{"compound": "Se36S17I", "space_group": "C2, monoclinic", "method": "LC-ωPBE", "remark": "doubtful", "calculated max. energy gap near EF [eV]": 4.910, "calculated gap between the highest occupied and lowest unoccupied levels [eV]": 4.910}
{"compound": "AlCa3Na3Sb4", "space_group": "P63mc, hexagonal", "method": "DFT (PBEsol)", "calculated max. energy gap near EF [eV]": 0.344, "calculated gap between the highest occupied and lowest unoccupied levels [eV]": 0.344}
{"compound": "In2ZrF6", "space_group": "P-3m1", "system": "Tl substituting for In, 25% Tl", "method": "hybrid DFT (HSE06)", "calculated max. energy gap near EF [eV]": 4.144, "calculated gap between the highest occupied and lowest unoccupied levels [eV]": 4.144}
{"compound": "NiCdCs2F6", "space_group": "Fm-3m, cubic", "system": "Zn_Cd defect, 1 in every 4 substituted", "method": "DFT (r2SCAN)", "remark": "not the ground state", "calculated max. energy gap near EF [eV]": 2.683, "calculated gap between the highest occupied and lowest unoccupied levels [eV]": 2.683}
{"compound": "SiC", "space_group": "P3m1, trigonal", "expt.": "SiC (4H, P63mc): band gap 3.26 eV (indirect)", "method": "r²SCAN+D3(BJ)", "calculated max. energy gap near EF [eV]": 2.110, "calculated gap between the highest occupied and lowest unoccupied levels [eV]": 2.110}
{"compound": "α-GaAgO2", "system": "Al_Ga defect, 1 in every 13 substituted", "expt.": "undoped GaAgO2 (R-3m): optical gap 2.4 eV (powder, optical onset)", "method": "B1WC", "calculated max. energy gap near EF [eV]": 1.983, "calculated gap between the highest occupied and lowest unoccupied levels [eV]": 1.983}
{"compound": "PbMgBr4", "space_group": "P2/m, monoclinic", "system": "Sb_Pb defect, 1 in every 4 substituted", "method": "DD-r²SCANH", "remark": "doubtful", "calculated max. energy gap near EF [eV]": 2.379}
{"compound": "CrLi2Cl4", "space_group": "C2/c, monoclinic", "system": "K_Li defect (6-fold site), 1 in every 8 substituted", "method": "DFT (r2SCAN)", "remark": "not the ground state", "calculated max. energy gap near EF [eV]": 1.307, "calculated gap between the highest occupied and lowest unoccupied levels [eV]": 1.171}
{"compound": "Cs2GeSe4", "space_group": "P-1, triclinic", "system": "Xe_i× defect, 28-atom supercell", "method": "MVS", "calculated max. energy gap near EF [eV]": 2.438, "calculated gap between the highest occupied and lowest unoccupied levels [eV]": 2.438}
{"compound": "ordered TlTe0.5S1.5", "space_group": "Pnma, orthorhombic", "expt.": "smallest direct gap 1.61 eV (UV/Vis/NIR absorption)", "method": "B1WC", "calculated max. energy gap near EF [eV]": 1.696, "calculated gap between the highest occupied and lowest unoccupied levels [eV]": 1.696}
{"compound": "Ga7As6Sb", "space_group": "Cm, monoclinic", "system": "Ge_As defect (site 1 of 3), 1 in every 12 substituted", "method": "hybrid DFT (HSE06)", "calculated max. energy gap near EF [eV]": 0.726, "calculated gap between the highest occupied and lowest unoccupied levels [eV]": 0.000}
{"compound": "Al3Ga5As6Sb2", "space_group": "Pm, monoclinic", "method": "sX-LDA", "calculated max. energy gap near EF [eV]": 0.927, "calculated gap between the highest occupied and lowest unoccupied levels [eV]": 0.927}
{"compound": "Al2GaN3", "space_group": "I-4m2, tetragonal", "system": "V_N× defect (next to 4 Al), 54-atom supercell", "expt.": "Al2GaN3 (alloy, P63mc): band gap 4.87 eV (film, optical transmittance and reflectance)", "method": "DFT (r2SCAN)", "calculated max. energy gap near EF [eV]": 2.512, "calculated gap between the highest occupied and lowest unoccupied levels [eV]": 0.000}
{"compound": "MgAg2SiSSe3", "space_group": "Cm", "system": "Au substituting for Ag, 1 in 8", "method": "hybrid DFT (HSE06)", "calculated max. energy gap near EF [eV]": 1.912, "calculated gap between the highest occupied and lowest unoccupied levels [eV]": 1.912}
{"compound": "AlSb", "space_group": "F-43m", "system": "Pb substituting for Al, 1 in 27", "expt.": "undoped AlSb (F-43m): band gap 1.63 eV (300 K, bulk)", "method": "hybrid DFT (HSE06)", "remark": "doubtful: the k-mesh, or the interpolation on it, may be too coarse", "calculated max. energy gap near EF [eV]": 0.400, "net spin magnetisation per cell [μ_B]": 1, "maximum local spin moment [μ_B]": 0.112}
{"compound": "Mn2Cr3FeO8", "space_group": "R-3m", "method": "hybrid DFT (HSE06)", "calculated max. energy gap near EF [eV]": 2.501, "calculated gap between the highest occupied and lowest unoccupied levels [eV]": 2.501, "maximum local spin moment [μ_B]": 4.176}